Computed values

crystal, symmetry, system, functional, remark, result, measured
CrCu2ZnN, P4/mmm, "-4.5% biaxial strain in the (001) plane, other dimensions held", MACE-MPA-0 (machine-learned potential), -, E_strained − E_unstrained 46.89 meV/atom; mean in-plane stress (negative in compression) -17.20 GPa, -
C26H16, P-1, -, r²SCAN+D3(BJ), doubtful: two programs disagree under rVV10, unit-cell edge length b 7.443 Å, "a = 6.292, b = 7.673, c = 16.424 Å (single crystal, 123 K, single-crystal X-ray diffraction, on the paper's own axes)"